DFT results

crystal; space group; method; remark; ΔEf [eV atom⁻¹]; measured
AuInS2; P3m1; PET-MAD-S 1.6 (machine-learned potential); -; -0.35; -
HfSiO4; P-3m1; MACE-MPA-0 (machine-learned potential); -; -3.03; HfSiO4 (I41/amd): formation enthalpy -2050 kJ/mol (powder, 298 K, drop solution calorimetry)
La2FeAlO6; P4/mmm; GGA-PBEsol; -; -2.96; -
Mg2PbPBr3; P4/mmm; GGA-PBEsol; -; -0.90; -
CsHgSb; P63/mmc; GGA-PBE; -; -0.39; -
RuNi4Si10; Immm; PET-OMat-S (machine-learned potential); -; -0.37; -
Li2TaNbO6; R-3; GGA-PBE; doubtful: it includes the strain energy of another functional's geometry; -2.61; -
Co3Pt2Ni3; P-4m2; SevenNet-l3i5 (machine-learned potential); -; -0.07; -
CsCl-type CoGa; -; PET-OMat-S (machine-learned potential); -; -0.27; formation enthalpy -71 kJ/mol (B2)
Mg2ZnCl6; C2/m; PET-OMat-S+D3(BJ) (machine-learned potential); -; -1.88; -
GeSi11; Cm; DFT-LDA; doubtful: it includes the strain energy of another functional's geometry; 0.02; -
Ti4Nb2CN; P-3m1; r2SCAN+rVV10; doubtful: it includes the strain energy of another functional's geometry; -0.77; -
GaBNP; Cm; GGA-PBEsol; -; -0.18; -
InAlS3; Cm; SCAN; -; -0.95; -
K2Sb2ZrS6; P-3; MACE-MPA-0 (machine-learned potential); -; -0.94; -
In2Al2PSb3; Pmm2; GGA-PBE; -; -0.19; -
ZnHfO3; R3c; GGA-PBEsol; -; -2.71; -
HfNbTa2Mo4; P4/mmm; r²SCAN; -; -0.12; -
Ag3Sn4; Amm2; r²SCAN; -; 0.17; -
MgAg2SiTe4; Ama2; GGA-PBE; doubtful: it includes the strain energy of another functional's geometry; -0.17; -
Zn4S2SeTe; P3m1; GGA-PBE; -; -0.64; -
CuGaS2; P3m1; r²SCAN; doubtful: it includes the strain energy of another functional's geometry; -0.62; -
Cu2InAlO4; P312; SevenNet-l3i5 (machine-learned potential); -; -1.57; -
Y4IrCuZn2; R-3m; GGA-PBEsol; -; -0.45; -